In2GaAlS6 (R3) | RPBE | average volume per atom 21 A^3/atom
Bi3Se4Br (C2/m, no. 12) | PBE | electron effective mass 0.41 mₑ
Ba2TiPbO6 (P4/mmm, no. 123) | PBEsol | wavenumber of the lowest-lying optical phonon at the Brillouin zone centre (negative if imaginary) -288.9 cm^-1
InAlGa2As2P2 (Pm, no. 6) | PBEsol | calculated smallest direct gap 0.880 eV
Mg4Se3Te (Cm, no. 8), -1.5% biaxial strain in the (001) plane | PBEsol | E(ε) − E(0) 2.341 meV atom⁻¹ | avg. in-plane stress (+ = tension) -0.890 GPa
Sr3MgFe2O6 (P4/mmm) | r2SCAN+rVV10 | calculated VBM–CBM gap 0.0 eV
cubic SrF2 (Fm-3m, no. 225), -0.8% biaxial strain in the (110) plane | GW (G0W0@PBE) | calculated VBM–CBM gap 10.2 eV
Fe2SeTe (P-6m2, no. 187) | r2SCAN | net magnetization 1.4 μB per atom
SrTi2HfO6 (P4/mmm) | optB88-vdW | density of electronic states g(E) within roughly 0.2 eV on either side of the Fermi level 0.457 states/eV per atom
cubic PbTiO3 (Pm-3m), at 10 GPa | HSE06 | calculated smallest direct gap 2.623 eV
LaNbSe4 (P-4m2, no. 115), at 4.5 GPa | PBEsol | density of electronic states g(E) within roughly 0.2 eV on either side of the Fermi level 0.353 states/eV per atom
HfSiO4 (Cmmm, no. 65), at 3 GPa | GW (G0W0@PBE) | calculated smallest direct gap 3.792 eV
FeCoPdNi (Pmmm), +3.6% shear strain between [001] and [100] | RPBE | density of electronic states g(E) within roughly 0.2 eV on either side of the Fermi level 0.672 states/eV per atom | spin polarization near EF -58.74 % | largest single-site spin moment (m_max) 2.871 μ_B
Zr4AlIn (P-6m2, no. 187) | PBE | density of electronic states g(E) within roughly 0.2 eV on either side of the Fermi level 1.001 states/eV per atom
YbC6 (P6_3/mmc, no. 194), -1.5% biaxial strain in the (0001) plane | PBEsol | density of electronic states g(E) within roughly 0.4 eV on either side of the Fermi level 0.334 states/eV per atom | E(ε) − E(0) 11.96 meV atom⁻¹ | avg. in-plane stress (+ = tension) -12.82 GPa
NiSeO3 (Pnma) | r2SCAN | net magnetization 0.0 μB per atom
GeSi3 (R3m, no. 160), +4.5% biaxial strain in the (0001) plane | PBE | wavenumber of the lowest-lying optical phonon at the Brillouin zone centre (negative if imaginary) 93.70 cm^-1
Zn2SeS (P6_3mc, no. 186), P3m1 order with 50% unlike pairs | PBE+D4 | calculated VBM–CBM gap 1.6 eV
Pb3SnTi2O9 (Cmmm) | LDA | average volume per atom 12 A^3/atom
wurtzite BN, -1% uniaxial strain along [11-20] | PBEsol (remark: without LO-TO splitting) | highest Γ-point phonon frequency 1122 cm^-1 [expt.: unstrained BN (hexagonal, AA' stacking, P63/mmc): highest zone-centre phonon = 1366 cm⁻¹ (Raman spectroscopy)]
Al5P2As2Sb (I-4m2, no. 119) | PBEsol (remark: without LO-TO splitting) | highest Γ-point phonon frequency 423 cm^-1
TaWS4 (P-6m2, no. 187) | PBE | density of electronic states g(E) within roughly 0.2 eV on either side of the Fermi level 0.389 states/eV per atom
MoReS4 (Cm, no. 8) | optB88-vdW | density of electronic states g(E) within roughly 0.2 eV on either side of the Fermi level 0.447 states/eV per atom
LaAgCoGe2 (I-4m2, no. 119) | PET-OMat-S (machine-learned potential) | wavenumber of the lowest-lying optical phonon at the Brillouin zone centre (negative if imaginary) 82.30 cm^-1